Computed values

Zn2SnS4 (space group I-4) by r²SCANh → volume 22.4 Å³/atom
Ti2Nb3 (space group I4/mmm) by GGA-PBEsol → volume 17.0 Å³/atom
Ag4TeSe5 (space group Pm) by r²SCAN+rVV10 → modulus of rigidity (G) 11 GPa, Young's modulus 31 GPa
TiMo (space group Cmmm) by revTPSS → volume 15.6 Å³/atom
BaSb2O(BO3)2 (space group Pnma) by r2SCAN meta-GGA → ρ_calc 4.56 g/cc, formation energy ΔE_cp relative to the most competing phases 33 meV per atom, crystal binding energy relative to isolated atoms 5.53 eV per atom
In2TeSe2 (space group I4_1md), temperature: 300 by GGA-PBEsol → κ_L in the highest-conductivity direction (BTE, PBEsol, 300 K) 0.60 W/(m·K), κ_l,avg (300 K, isotopically pure, BTE, PBEsol) 0.58 W/(m·K), four-phonon scattering fraction for heat-carrying phonons at 300 K (BTE, PBEsol) 30.0 %, thermal-conductivity-weighted median phonon mean free path Λ_50 at 300 K (Boltzmann transport, PBEsol) 8.4 nm, PBEsol lattice thermal conductivity κ_a at T = 300 K from the Peierls–Boltzmann equation 0.60 W/(m·K), κ_ph,b (300 K, PBEsol BTE) 0.60 W/(m·K)
ZrTa3N4 (space group Pm-3m) by r2SCAN meta-GGA → net magnetic moment μ 0.00 μB per atom
Zn3BeS4 (space group I-42m), temperature: 300 by r²SCAN+rVV10 → κ_L along the highest-κ direction at 300 K (r2SCAN, BTE) 19.74 W/(m·K), average lattice thermal conductivity κ_L at 300 K without isotope scattering (Boltzmann transport equation, r2SCAN) 20.69 W/(m·K), Γ_4ph/Γ_total of heat-carrying phonons at 300 K (r2SCAN, BTE) 9.7 %, thermal-conductivity-weighted median phonon mean free path at 300 K from r2SCAN BTE calculations 263.9 nm, lattice contribution to the thermal conductivity along a at 300 K (Boltzmann transport, r2SCAN functional) 19.28 W/(m·K), phonon thermal conductivity along b at 300 K from r²SCAN Boltzmann transport calculations 19.28 W/(m·K)
Sc4TaN5 (space group I4/m) by GGA-PBEsol → ρ(300 K) for 8 nm × 8 nm wire 27.5 μΩ·cm
Tl2GeS3 (space group P-1), temperature: 600, carriers: holes, doping: 19 by r²SCAN's bands with HSE06's correction to the gap (with spin-orbit coupling) → theoretical band gap with SOC 2.53 eV [measured: Tl2GeS3 (P-1): band gap 2.3 eV]
Pt6AuSb (space group Fm-3m) by rev-vdW-DF2 → net magnetic moment μ 0.00 μB per atom
Th2GeSi (space group Pmc2_1) by r²SCAN, for the best-conducting or the mean polarisation (remark: above a zero of ε1 at 0.60 eV that is too damped to count) → lowest plasmon energy for the electric field along the most conductive direction or averaged over directions 14.74 eV
CaCd2Se2S (space group Cmc2_1) by r²SCAN+rVV10 → volume 29.2 Å³/atom
Nb4SiC2 (space group Cmcm) by r2SCAN meta-GGA → bulk elastic modulus 239 GPa
GeS2 (space group Fdd2) by r2SCAN meta-GGA → heat of formation -0.40 eV per atom [measured: GeS2 (phase not stated): formation enthalpy -125.4 kJ/mol (298 K)]
Ca4SnS5 (space group I4/mmm), (110) surface by r2SCAN meta-GGA → surface energy γ 0.44 J/m²
claudetite II (As2O3) by r²SCAN+rVV10 → bulk elastic modulus 21 GPa [measured: bulk modulus 15.4 GPa (fitted together with its high-pressure forms, by compression)]
HfTa2C3 (space group Immm) by Ziman's formula (on r²SCAN's electron-phonon coupling, with PBEsol's spin-orbit correction) → temperature coefficient of the phonon-limited resistivity at 300 K (r2SCAN, with any spin-orbit correction) 0.414 % per K
Y2Ir2Sn (space group P4/mbm) by r²SCAN+rVV10 → net magnetic moment μ 0.00 μB per atom
Cu2CdSiSe2S2 (space group Pmn2_1), temperature: 600, bands: hse06, carriers: holes, doping: 19 by derived from AMSET without the carriers' screening of phonons (r²SCAN's bands fitted to HSE06's, with spin-orbit coupling), and from the phonons' Boltzmann equation (r²SCAN) → figure of merit zT at 600 K and optimal hole doping, with κ_l scaled from its 300 K value 0.43
MgCdSi2P4 (space group I-4) by an optimally tuned hybrid (PBE-based, with a spin-orbit correction) → theoretical smallest vertical gap minus fundamental gap at the optimally tuned hybrid level 0.00 eV
Ba2Sn3O8 (space group C2/m) by r²SCAN+rVV10 → modulus of rigidity (G) 36 GPa, Young's modulus 98 GPa
CdIn2GeP4 (space group I-42m) by r²SCAN+rVV10 → bulk elastic modulus 73 GPa
CaGe2O5 (space group P-1), (110) surface by r2SCAN meta-GGA → IP 6.89 eV